Within LAK, monoclinic Ga3AlN2As2 (Pm) is found to have an average DOS within approximately ±0.2 eV of the Fermi level of 0.097 states/eV per atom.

Within PET-OMAD-S (machine-learned potential), orthorhombic Ba2CuO3 (Immm) (-2.4% biaxial strain in the (001) plane, other dimensions held) is found to have an elastic strain energy of 12.69 meV per atom and a half-trace of the in-plane stress tensor (compression negative) of -5.423 GPa.

Within LDA, B2 TiAu (remark: doubtful) is found to have an average volume per atom of 16.2 Å3/atom. Experimentally, TiAu (Pm-3m) has a volume of 17.23 Å³/atom (diffraction).

trigonal Zr2HfS2Se4 (P3m1) was studied in rev-vdW-DF2, where its formation enthalpy equals -1.48 eV per atom.

Within PBEsol, Cs3K2AuP2 (R-3m) is found to have a formation enthalpy of -0.35 eV per atom.

orthorhombic Ag2SnSe2Te (Cmc2_1) (at 1 GPa) was studied in PBE0-1/3, where its calculated VBM–CBM gap equals 2.12 eV.

Within Stillinger-Weber (force field), Cd4HgZnSe6 (P3m1) is found to have an average volume per atom of 26.8 Å3/atom.

monoclinic CoPdFe6Pt2Ni6 (Cm) was studied in PBEsol, where its average DOS within approximately ±0.4 eV of the Fermi level equals 1.044 states/eV per atom, its spin polarisation in the vicinity of the Fermi level equals -50.90 % and its maximum site-projected spin moment equals 2.796 μ_B.

Within MACE-MPA-0 (machine-learned potential), Fe2Pt3Ni2 (Cm) is found to have a formation enthalpy of -0.11 eV per atom.

InAl3NAs3 (Pmm2) was studied in r²SCAN, where its vt (polycrystal) equals 3.167 km s⁻¹ and its Debye temperature (elastic) equals 387.1 K.

NaLaZr2O6 (C2/c) was studied in r²SCAN, where its total energy with respect to the R3 structure equals 133.7 meV per atom.

FrKGaAgCl6 (F-43m) (on the lattice of FrKScAgCl6) was studied in HSE06, where its calculated direct band gap equals 2.627 eV and its median energy of optical excitations equals 10.40 eV.

As2SeTe2 (R-3m) (on the lattice of Sc2SeTe2) was studied in r²SCAN+rVV10, where its K0 equals 28 GPa.

monoclinic GePb5C2 (Pm) was studied in PBEsol, where its average volume per atom equals 26.7 Å3/atom.

Within PBEsol, rhombohedral Ru7Co (R-3m) is found to have a volumetric mass density of 11.88 g/cc, a mean nearest-neighbour distance of 2.436 Å, a lattice parameter a of 4.207 Å, a c of 20.97 Å and an average nearest-neighbor distance at the 8-coordinate Ru site of 2.639 Å.

Within r²SCAN, hexagonal TiPdSi (P6_3mc) is found to have an average DOS within approximately ±0.2 eV of the Fermi level of 0.353 states/eV per atom, a Hill-averaged shear modulus GH of 69.56 GPa, a polycrystalline Young's modulus (Hill) of 182.1 GPa, a total energy with respect to the Pnma structure of 121.7 meV per atom, a Poisson's ratio (Voigt–Reuss–Hill average) of 0.309 and a speed of sound (longitudinal, polycrystalline) of 6.149 km s⁻¹.

Within PET-OMat-S (machine-learned potential), orthorhombic MoNiAg2Al6 (Amm2) (remark: without LO-TO splitting) is found to have a highest Γ-point phonon frequency of 336 cm⁻¹.

orthorhombic GaB3N4 (Imm2) (at 8 GPa) was studied in r²SCAN+D3(BJ), where its lattice parameter a equals 2.622 Å, its unit cell dimension b equals 11.75 Å, its c equals 4.712 Å, its volumetric mass density equals 3.619 g/cc, its mean nearest-neighbour distance equals 1.490 Å and its min. B–1NN distance equals 1.341 Å.

orthorhombic LaInHgS3 (Cmcm) (-1% uniaxial strain along [100]) was studied in PBEsol, where its mh* (harmonic average over directions) equals 0.520 m_0, its elastic strain energy equals 0.265 meV per atom and its uniaxial stress σ (positive in tension) equals -0.300 GPa.

Within LAK, La4PTe2Se (P2/m) is found to have an average DOS within approximately ±0.2 eV of the Fermi level of 0.437 states/eV per atom.

monoclinic CaMg5Se6 (C2/m) (+0.8% biaxial strain in the (100) plane) was studied in r²SCAN, where its calculated VBM–CBM gap equals 2.72 eV.

orthorhombic V4O9 (Pnma) was studied in HISS, where its average volume per atom equals 11.7 Å3/atom. As measured, it has a volume of 11.76 Å³/atom (diffraction).

monoclinic tungsten diarsenide (WAs2) (C2/m) (+2.4% biaxial strain in the (100) plane, other dimensions held) was studied in PBEsol, where its average DOS within approximately ±0.2 eV of the Fermi level equals 0.403 states/eV per atom, its elastic strain energy equals 20.82 meV per atom and its half-trace of the in-plane stress tensor (compression negative) equals 7.929 GPa.

HfZrO4 (Cmmm) was studied in PBE0@PBE, where its calculated VBM–CBM gap equals 6.35 eV.

Within r²SCAN+rVV10, HgInBr4 (P-1) is found to have an average volume per atom of 32.6 Å3/atom.

tetragonal TaMnAl2 (P4/mmm) was studied in PBEsol, where its vt (polycrystal) equals 3.101 km s⁻¹ and its Debye temperature (elastic) equals 422.4 K.

Within PBEsol, rhombohedral K4MgAsP (R3m) is found to have a mh* (harmonic average over directions) of 2.105 m_0.

tetragonal VMo5Sn2 (P-4m2) was studied in MACE-MPA-0 (machine-learned potential), where its stiffness matrix element C44 equals 88.14 GPa, its Poisson's ratio (Voigt–Reuss–Hill average) equals 0.303, its speed of sound (longitudinal, polycrystalline) equals 6.210 km s⁻¹, its vt (polycrystal) equals 3.301 km s⁻¹ and its Debye temperature (elastic) equals 431.6 K.

Within PET-OMat-S (machine-learned potential), rhombohedral Nb6Mn7 (R-3m) is found to have an average volume per atom of 14.3 Å3/atom.

tetragonal platinum(II) oxide (PtO) (P4_2/m) was studied in MACE-MPA-0 (machine-learned potential), where its formation enthalpy equals -0.32 eV per atom. In the lab, PtO (P42/mmc) shows a formation enthalpy of -71.2 kJ/mol (298 K).

tetragonal Ni5Cu (P4/mmm) was studied in SCAN, where its average DOS within approximately ±0.2 eV of the Fermi level equals 1.080 states/eV per atom, its spin polarisation in the vicinity of the Fermi level equals -74.36 % and its maximum site-projected spin moment equals 0.784 μ_B.

Within r²SCAN, tetragonal MnCo2Fe9 (P4/mmm) (remark: doubtful: it relaxed to a cell whose proportions differ from the given one's by over 8%) is found to have an average DOS within approximately ±0.4 eV of the Fermi level of 0.672 states/eV per atom, a spin polarisation in the vicinity of the Fermi level of -55.90 %, a stiffness matrix element C11 of 98.09 GPa, a stiffness matrix element C12 of 232.1 GPa, a stiffness matrix element C13 of 100.6 GPa and a stiffness matrix element C33 of 255.4 GPa.